Calculated properties

We ran HSE on Al incorporated on the Ga sublattice in Ga2 Hg1 Po4 (I-42m, no. 121) (1 in 10) (remark: doubtful: the k-mesh, or the interpolation on it, may be too coarse) and found that its calculated widest gap near the Fermi level is 0.220 eV and its calculated gap between filled and empty levels is 0.220 eV. We ran rVV10 on a sheet of PtPd2Te3Se3 (R3) (4 layers) and found that its calculated band gap is 0.00 eV. We ran rVV10 on neutral interstitial Mg in Cd2 Mg1 O4 Sn1 (Amm2, no. 38) (32-atom cell, from the pure elements) (remark: doubtful: a label or description may not fit the structure that was computed) and found that its defect formation energy is -0.64 eV. When the (100) surface of Tl2CdGeS4 (I-42m) (11.5 Å film) is calculated with GGA-PBEsol, the surface energy is 0.19 J/m2. When Ba2 Mg1 Sr1 (P4mm, no. 99) is calculated with GGA-PBEsol, the volume is 47.4 Å³/atom. When Al5 As4 Ga1 Sb2 (P2, no. 3) is calculated with DFT-LDA, the calculated widest gap near the Fermi level is 0.619 eV and the calculated gap between filled and empty levels is 0.619 eV. We ran WC on a (001)-oriented surface of Ag1 Hf1 Sc1 (Pnma, no. 62) (6.0 Å film) and found that its calculated band gap is 0.00 eV. When Mg2 O8 V3 (C2/m, no. 12) is calculated with r²SCAN, the shortest distance between two atoms is 1.822 Å. We ran HSE on a (10-10)-oriented surface of In1 Pd1 Ti1 (P-62m, no. 189) (11.0 Å film) (remark: doubtful: it includes the strain energy of another functional's geometry) and found that its surface energy is 1.49 J/m2. We ran MS-B86bl on Hf1 Mg2 O4 (C2/m, no. 12) and found that its energy of formation is -2.93 eV/atom. We ran HSE on NiSi (C2/m) (remark: doubtful: it includes the strain energy of another functional's geometry) and found that its energy of formation is -0.43 eV/atom. When NiSi (Pnma) is measured, the formation enthalpy is -86.3 kJ/mol. When Ba2 Pd1 Pt1 (P21/m, no. 11) is calculated with GGA-PBEsol, the volume is 28.4 Å³/atom. When a neutral S vacancy defect in As1 S1 U1 (I4/mmm, no. 139) (30-atom cell, from the pure elements) is calculated with rVV10 (remark: doubtful: it includes the strain energy of another functional's geometry), the defect formation energy is 4.42 eV. We ran r²SCAN on RbK2I3 (P-3m1) and found that its lattice constant a is 5.084 Å and its lattice constant c is 12.48 Å. When Sb substituting for Al (site 1 of 3) in WAl5 (P6322) (1 in 30) is calculated with PET-OMat-S (machine-learned potential), the substitution energy is 1.79 eV. We ran MACE-MPA-0 (machine-learned potential) on Mn3CoNi4Al8 (I4/mmm) and found that its volume is 12.3 Å³/atom.